DFT results

[r2SCAN] Ti4C3N (Pm-3m): resistivity ρ at 300 K = 15.2 μΩ·cm
[PBEsol] OsLu2 (I4/mmm): resistivity ρ at 300 K = 9.8 μΩ·cm
[r2SCAN] LaCaSi2H2 (Amm2): resistivity ρ at 300 K = 42.1 μΩ·cm
[PBEsol] CoLaSi3 (I4mm): resistivity ρ at 300 K = 26.9 μΩ·cm
[r2SCAN] NbAlB4 (P6/mmm): resistivity ρ at 300 K = 8.1 μΩ·cm
[r2SCAN] CoMoP2 (P63/mmc): resistivity ρ at 300 K = 27.2 μΩ·cm
[r2SCAN] LiSn (P4/mmm): resistivity ρ at 300 K = 8.6 μΩ·cm [experiment: LiSn (P2/m): resistivity = 30.1 μΩ cm (323 K, electrical conductivity)]
[r2SCAN] Lu2NiIr (Fm-3m): resistivity ρ at 300 K = 6.2 μΩ·cm
[PBEsol] fluorite-type LaH2 (Fm-3m): resistivity ρ at 300 K = 15.9 μΩ·cm [experiment: resistivity = 30 μΩ cm (295 K)]
[PBEsol] Zr3HfSb2 (P-4m2): resistivity ρ at 300 K = 30.2 μΩ·cm
[r2SCAN] LiGa2Al (P4/mmm): resistivity ρ at 300 K = 6.0 μΩ·cm
[PBEsol] Cu2LaSi2 (I4/mmm): resistivity ρ at 300 K = 12.2 μΩ·cm